DFT-HSE06 gives BaGeLi2S4 [I-4] a theoretical band gap of 3.41 eV. When BaGeLi2S4 (I-42m) is measured, the band gap is 3.66 eV (powder). DFT-HSE06 predicts that AlAs3Ga4P2 [Imm2] has a theoretical band gap of 2.04 eV. DFT-HSE06 predicts that AlInSe4Sr [P4/nbm] (on the lattice of SrGaAlSe4) has a theoretical band gap of 2.72 eV. PBE0 predicts that KHBr2 [I4/mcm] has a theoretical band gap of 6.16 eV. DFT-r2SCAN predicts that WZnSi2 [I-4m2] (on the lattice of WZnAl2) has a theoretical band gap of 0.00 eV. HISS gives GaHgLa [P63/mmc] a theoretical band gap of 0.00 eV. PBEsol+D3 predicts that C2H6Cl2SO [P21] (at 4 GPa) has a theoretical band gap of 2.40 eV. HSE03 predicts that MoReS2Te2 [Cm] (+3.6% shear strain between [001] and [010]) has a theoretical band gap of 0.00 eV. DD-RSH-CAM predicts that Br2Ca2HgO2 [C2/m] has a theoretical band gap of 5.13 eV. DD-r2SCANH predicts that LuTaO4 [Cmc21] has a theoretical band gap of 5.75 eV. HSE06+D3 predicts that F8MgO2V2 [C2/m] has a theoretical band gap of 5.49 eV. OFR2 gives HfIrAg [Cmcm] (on the lattice of HfIrCu) a theoretical band gap of 0.00 eV.